Computed values

formula, symmetry, system, functional, remark, result, lab value
MgCu3S4, "P4mm, #99", at p = 4 GPa, DFT (PBE), -, volume 17.3 Å³ per atom, -
ScIn2AlO6, P-6m2, on the lattice of ScGa2AlO6, DFT (PBE), doubtful, orientationally averaged effective hole mass (harmonic average) 2.494 m₀, -
TaV2MoCN3, "P3m1, #156", "+2.4% biaxial strain parallel to (0001), zero out-of-plane strain", DFT (PBE), -, average nearest-neighbor distance 2.152 Å; smallest first-neighbour distance of molybdenum 2.193 Å; maximum first-shell bond length around molybdenum 2.229 Å, -
PrAlSn, "I4_1md, #109", -, DFT (PBE), -, volume 26.5 Å³ per atom, -
ZrSSe, -, "sheet, +2% biaxial strain in its plane", rSCAN, -, conduction-band effective mass 0.56 m₀, -
TaMoCo4Ni2, Amm2, -0.8% biaxial strain in the (010) plane, EAM (force field), -, volume 12.1 Å³ per atom, -
PbSrTi2O6, "P4/mmm, #123", -, DFT (PBEsol), without LO-TO splitting, highest optical phonon frequency at Γ 779 cm^-1, -
HfTa3NbC5, "I4mm, #107", "biaxial ε∥ = -1.5%, (100) plane", DFT (PBEsol), -, DOS within ~0.2 eV of EF 0.302 states/eV per atom; E_strained − E_unstrained 11.04 meV/atom; average in-plane stress (tensile positive) -10.68 GPa, -
Ta2NbCN2, "Cm, #8", "Cm site ordering, fraction of unlike pairs = 56%", PET-OMat-S (machine-learned potential), -, energy per atom referenced to the Pm atomic arrangement -0.024 meV/atom, -
Co2Pt3PdSi3, "Amm2, #38", +2.25% [100] uniaxial strain, DFT (PBEsol), -, calculated band gap 0.00 eV, -
CdZn2Ga2O6, "R3m, #160", -, DFT (PBEsol), -, conduction-band effective mass 0.13 m₀, -
Ba, Fm-3m, -, PBE+D3(BJ), -, volume 60.6 Å³ per atom, "Ba (Im-3m): volume 62.50 Å³/atom (5 K, diffraction)"
MnFe2Ni3, "Pmmm, #47", "biaxial ε∥ = -1.2%, (100) plane", MEAM (force field), -, volume 11.4 Å³ per atom, -
ZrCl4 (zirconium tetrachloride), "P2/c, #13", at p = 6 GPa, DFT-LDA, doubtful, orientationally averaged effective hole mass (harmonic average) 1.133 m₀, -
VMoTe4, "P2/m, #10", -, MACE-MPA-0 (machine-learned potential), doubtful: it includes the strain energy of another functional's geometry, ΔHf -0.21 eV atom⁻¹, -
ordered PbZr0.5Ti0.5O3, "Pmm2, #25", "biaxial ε∥ = +1%, (010) plane", HSE06 hybrid DFT, -, calculated smallest direct gap 3.629 eV, -
wurtzite gallium arsenide, -, -, WC, -, ΔHf -0.32 eV atom⁻¹, GaAs (F-43m): formation enthalpy -71 kJ/mol (298 K)
Ag2PdGeO4, "I-4m2, #119", -, DFT (PBEsol), -, ΔHf -0.43 eV atom⁻¹, -
Ge4Te3Se, R3m, -, r2SCAN meta-GGA, -, elastic stiffness coefficient c33 29.30 GPa; elastic stiffness coefficient c44 28.65 GPa; VRH Poisson's ratio 0.217; longitudinal sound speed in the polycrystalline material 3.289 km s⁻¹; transverse elastic wave velocity in the polycrystal 1.977 km s⁻¹; Debye temperature (elastic) 216.6 K, -
SnPtS4, C2/m, -1.5% biaxial strain in the (001) plane, optB88-vdW, -, volume 21.4 Å³ per atom, -
KTaO3, Pm-3m, +1.5% uniaxial strain along [110], MACE-MPA-0+D3(BJ) (machine-learned potential), -, volume 13.0 Å³ per atom, "unstrained KTaO3 (Pm-3m): volume 12.69 Å³/atom (298 K, diffraction)"
ordered MgSn0.5Ge0.5O3, "R3, #146", "biaxial ε∥ = +1%, (11-20) plane", HSE06@PBE, -, calculated smallest direct gap 3.768 eV, -
Sn3Ge2SiN8, Pm, -0.75% uniaxial strain along [100], DFT (PBE), -, E_strained − E_unstrained 0.349 meV/atom; longitudinal stress in uniaxial tension (+) or compression (−) -0.924 GPa, -
Sn5ZnO6, "P-3m1, #164", -, DFT (PBEsol), -, volume 14.7 Å³ per atom, -